First-principles data

| formula | space group | case | functional | E_f [eV/atom] | measured |
|---|---|---|---|---|---|
| AgZn2AlO4 | I-42m | - | r2SCAN meta-GGA | -1.8 | - |
| Sr8Hf7VN16 | C2/m | - | r2SCANh | -1.5 | - |
| Mn2Pd5In | Pbam | - | r2SCAN meta-GGA | -0.5 | - |
| Hf7N | R-3 | - | r2SCAN meta-GGA | -0.4 | - |
| Ca3Ni2Ga3 | Cmcm | - | r2SCAN meta-GGA | -0.5 | - |
| Fe2Co3Al | Cmmm | - | r2SCAN meta-GGA | -0.3 | - |
| BiSe2 | P21/c | no spin | r2SCAN meta-GGA | -0.3 | - |
| AgZn2GaSe4 | I-42m | - | r2SCAN meta-GGA | -0.7 | - |
| tetragonal YOF | - | - | r2SCAN meta-GGA | -4.2 | YOF (R-3m): formation enthalpy = -1235 kJ/mol (powder, 298 K, oxide melt drop solution calorimetry) |
| BiSc15Mo8O48 | Fmm2 | - | HSEsol | -2.9 | - |
| Sr6BiAl(BO3)6 | R-3 | - | r2SCAN meta-GGA | -2.9 | - |
| Y6MgSi2S14 | P3 | - | r2SCAN meta-GGA | -1.9 | - |
| Sr8Rh5 | Pm-3m | - | r2SCAN meta-GGA | -0.1 | - |
| Y2CdS4 thiospinel | - | - | HSE06 hybrid DFT | -1.9 | - |
| Lu12Y11MoO26(O2)11 | Cm | - | HSEsol | -3.1 | - |
| Ca16ZrGe15O48 | P-1 | - | r2SCANh | -2.5 | - |
| ZrSe3 | P21/m | - | r2SCAN+D4 | -1.2 | - |
| Ag8In | I4/mmm | - | r2SCAN meta-GGA | 0.0 | - |
| RhSbSe | P213 | - | HSE06 hybrid DFT | -0.8 | - |
| orthorhombic Sr2Ge | Pnma | - | r2SCANh | -0.7 | - |
| Cu2CdGeSeS3 | Cm | - | r2SCAN meta-GGA | -0.5 | - |
| CaBe2N2 | P-3m1 | - | r2SCAN meta-GGA | -1.2 | - |
| Ba7Cu16CrO16 | I-42m | - | r2SCANh | -1.4 | - |
| Lu3PtAl3Ge2 | P-62m | - | r2SCAN meta-GGA | -0.9 | - |
| Li4Fe3GaO8 | R-3m | - | r2SCAN+U+rVV10 | -2.0 | - |
| Cu2Au3 | I4/mmm | - | r2SCAN meta-GGA | -0.1 | - |
| IrP2 | P21/c | - | r2SCAN+rVV10 | -0.8 | - |
| NdCuS2 | P21/c | - | r2SCAN+rVV10 | -1.6 | - |
| Ba(VO)2(AsO4)2 | Cc | - | r2SCAN+U | -2.2 | - |
| TaNi6Ga | P4/mmm | - | DFT (PBEsol) | -0.4 | - |
| Zr2ReFe3 | R-3m | - | r2SCAN meta-GGA | -0.2 | - |
| La3GdO6 | Ia-3 | - | r2SCAN meta-GGA | -3.7 | - |